ordered InP$_{0.5}$As$_{0.5}$ (space group P$\bar{4}$m2, tetragonal), +2.4% biaxial strain parallel to (001); DFT-PBEsol (remark: without LO-TO splitting); highest-frequency Γ mode without LO–TO splitting: 287 cm^-1
ZnTe (space group F-43m), -0.5% biaxial strain in the (001) plane; DFT-PBE (remark: without LO-TO splitting); highest-frequency Γ mode without LO–TO splitting: 174 cm^-1; vs experiment: unstrained ZnTe (zinc blende, F-43m): highest zone-centre phonon 177 cm⁻¹ (single crystal, 300 K, off-resonance Raman)
BaSrNiAsO$_{6}$ (space group F$\bar{4}$3m, cubic); MACE-MPA-0 (machine-learned potential) (remark: without LO-TO splitting); highest-frequency Γ mode without LO–TO splitting: 653 cm^-1
ordered InSe$_{0.75}$S$_{0.25}$ (space group P3m1, trigonal); PBEsol+D3(BJ) (remark: without LO-TO splitting); highest-frequency Γ mode without LO–TO splitting: 275 cm^-1
Sn$_{4}$Ge$_{7}$Si (space group P3m1, trigonal); GFN1-xTB (tight binding) (remark: without LO-TO splitting); highest-frequency Γ mode without LO–TO splitting: 291 cm^-1
rock-salt VC; DFT-PBEsol (remark: without LO-TO splitting); highest-frequency Γ mode without LO–TO splitting: 573 cm^-1
RhCoAl$_{2}$ (space group P4/mmm, tetragonal), [100] axis strained uniaxially by +0.75%; RPBE (remark: without LO-TO splitting); highest-frequency Γ mode without LO–TO splitting: 366 cm^-1
trigonal Cd3 S1 Se1 Te1 (space group P3m1); DFT-PBE (remark: without LO-TO splitting); highest-frequency Γ mode without LO–TO splitting: 250 cm^-1
HfMoN$_{2}$ (space group P4/mmm, tetragonal), lattice parameters set to HfZrN$_{2}$ values; DFT (r2SCAN) (remark: without LO-TO splitting); highest-frequency Γ mode without LO–TO splitting: 424 cm^-1
LiCdC$_{12}$ (space group P6/mmm, hexagonal); DFT-PBE (remark: without LO-TO splitting); highest-frequency Γ mode without LO–TO splitting: 1388 cm^-1
PbHgS2 (space group P-4m2); PET-OMat-S (machine-learned potential) (remark: without LO-TO splitting); highest-frequency Γ mode without LO–TO splitting: 227 cm^-1
PbCdSn$_{2}$S$_{4}$ (space group C2/m, monoclinic); MACE-MPA-0 (machine-learned potential) (remark: without LO-TO splitting); highest-frequency Γ mode without LO–TO splitting: 254 cm^-1
ordered Fe$_{2}$Ga$_{0.5}$Al$_{0.5}$B$_{2}$ (space group Cmmm, orthorhombic); MACE-MPA-0 (machine-learned potential) (remark: without LO-TO splitting); highest-frequency Γ mode without LO–TO splitting: 879 cm^-1
Ba2ZrTiO6 (space group P4mm); DFT-PBEsol (remark: without LO-TO splitting); highest-frequency Γ mode without LO–TO splitting: 747 cm^-1
Sb$_{2}$Te$_{3}$, ultrathin sheet; LAK (remark: without LO-TO splitting); highest-frequency Γ mode without LO–TO splitting: 167 cm^-1
MoS$_{2}$, ultrathin sheet, +4.5% in-plane biaxial strain; non-SCC DFTB+LJ (tight binding) (remark: without LO-TO splitting); highest-frequency Γ mode without LO–TO splitting: 680 cm^-1
InS (space group R3m, rhombohedral); PBE+D3(BJ) (remark: without LO-TO splitting); highest-frequency Γ mode without LO–TO splitting: 289 cm^-1; vs experiment: InS (Pnnm): highest zone-centre phonon 317.6 cm⁻¹ (single crystal, 300 K, Raman scattering)
MgHgI4 (space group P-4m2), -0.75% biaxial strain in the (001) plane; CHGNet 0.3.0+D3(BJ) (machine-learned potential) (remark: without LO-TO splitting); highest-frequency Γ mode without LO–TO splitting: 264 cm^-1
TiV2N3 (space group I4/mmm); PET-MAD-S 1.6 (machine-learned potential) (remark: without LO-TO splitting); highest-frequency Γ mode without LO–TO splitting: 582 cm^-1
BN (space group Fmm2, orthorhombic), +2% axial strain along [010] at fixed cross-section; GFN1-xTB (tight binding) (remark: without LO-TO splitting); highest-frequency Γ mode without LO–TO splitting: 1255 cm^-1; vs experiment: unstrained BN (hexagonal layered (h-BN), P63/mmc): highest zone-centre phonon 1365 cm⁻¹ (powder, Raman spectroscopy)
ZrGeTe (space group P4/nmm, tetragonal), [001] axis strained uniaxially by -1.2%; DFT (LDA) (remark: without LO-TO splitting); highest-frequency Γ mode without LO–TO splitting: 248 cm^-1
MoSTe, sheet, -1% biaxial strain in its plane; Stillinger-Weber (force field) (remark: without LO-TO splitting); highest-frequency Γ mode without LO–TO splitting: 486 cm^-1
cinnabar-type CdTe; Stillinger-Weber (force field) (remark: without LO-TO splitting); highest-frequency Γ mode without LO–TO splitting: 173 cm^-1; vs experiment: CdTe (F-43m): highest zone-centre phonon 141 cm⁻¹ (Raman scattering)
NbC (space group P6$_{3}$/mmc, hexagonal), lattice parameters set to NbN values; DFT-PBE (remark: without LO-TO splitting); highest-frequency Γ mode without LO–TO splitting: 722 cm^-1
Pb$_{3}$GeSe$_{4}$ (space group P4/mmm, tetragonal); SevenNet-0 (machine-learned potential) (remark: without LO-TO splitting); highest-frequency Γ mode without LO–TO splitting: 154 cm^-1
CuPt-ordered InGaSb2 (space group R3m), +2.4% biaxial strain in the (0001) plane, other dimensions held; DFT-PBE (remark: without LO-TO splitting); highest-frequency Γ mode without LO–TO splitting: 185 cm^-1
Na$_{3}$P (space group Fm$\bar{3}$m, cubic); DFT-PBE (remark: without LO-TO splitting); highest-frequency Γ mode without LO–TO splitting: 195 cm^-1
Hf$_{4}$C$_{3}$N (space group Cmmm, orthorhombic); PET-OMAD-S (machine-learned potential) (remark: without LO-TO splitting); highest-frequency Γ mode without LO–TO splitting: 683 cm^-1
ω-Ta (space group P6/mmm, hexagonal); PET-OMat-S (machine-learned potential) (remark: without LO-TO splitting); highest-frequency Γ mode without LO–TO splitting: 145 cm^-1
antiperovskite Ca3PbO (space group Pm-3m); AM05 (remark: without LO-TO splitting); highest-frequency Γ mode without LO–TO splitting: 285 cm^-1
ordered Si$_{0.125}$Ge$_{0.875}$ (space group P3m1, trigonal); GFN1-xTB (tight binding) (remark: without LO-TO splitting); highest-frequency Γ mode without LO–TO splitting: 317 cm^-1
MoP (space group P$\bar{6}$m2, hexagonal), [0001] axis strained uniaxially by -0.8%; DFT-PBEsol (remark: without LO-TO splitting); highest-frequency Γ mode without LO–TO splitting: 415 cm^-1; vs experiment: unstrained MoP (P-6m2): highest zone-centre phonon 409 cm⁻¹ (single crystal, Raman at room temperature)